Computed values

When MnZnS2 [Pna21] is calculated with r2SCAN+rVV10, the formation enthalpy is -1.03 eV atom⁻¹.

We ran r2SCAN+rVV10 on Ba2I2O3 [P-3m1] and found that its formation enthalpy is -2.04 eV atom⁻¹.

When Mn4NF5 [P1] is calculated with r2SCAN+U, the formation enthalpy is -2.16 eV atom⁻¹.

In experiments on Cs2Te (Pnma), the formation enthalpy is -363 kJ/mol (at 298.15 K, by solution calorimetry). We ran r2SCAN on dicesium telluride (Cs2Te) [Cmcm] and found that its formation enthalpy is -1.15 eV atom⁻¹.

Experimentally, SiO2 (P42/mnm) has a formation enthalpy of -874.4 kJ/mol (stishovite, 298 K). When rutile-type silicon(IV) oxide is calculated with r2SCAN0, the formation enthalpy is -2.96 eV atom⁻¹.

We ran r2SCAN+D4 on GaSiTe [R-3m] and found that its formation enthalpy is -0.26 eV atom⁻¹.

When PbCs4O4 [P-1] is calculated with r2SCAN, the formation enthalpy is -1.36 eV atom⁻¹.

We ran r2SCAN+rVV10 on AuKRbAs [Pmmn] and found that its formation enthalpy is -0.59 eV atom⁻¹.

When NiHf6Sb2 [P-62m] is calculated with r2SCAN, the formation enthalpy is -0.55 eV atom⁻¹.

We ran PBE on Li4RbF5 [Amm2] and found that its formation enthalpy is -2.87 eV atom⁻¹.

When MoFe9O16 [P3m1] is calculated with r2SCAN+U, the formation enthalpy is -1.68 eV atom⁻¹.

When Al3Pt2Fe [P-3m1] is calculated with r2SCAN, the formation enthalpy is -0.79 eV atom⁻¹.

We ran r2SCAN on CsCl-type CdLa [Pm-3m] and found that its formation enthalpy is -0.37 eV atom⁻¹.

We ran HSE06 on Zn2Fe3MoO8 [Cm] and found that its formation enthalpy is -1.70 eV atom⁻¹.

We ran HSEsol on AgKS [Pnma] and found that its formation enthalpy is -0.76 eV atom⁻¹.

We ran r2SCAN+D4 on NSe2Cl3 [P-1] and found that its formation enthalpy is -0.06 eV atom⁻¹.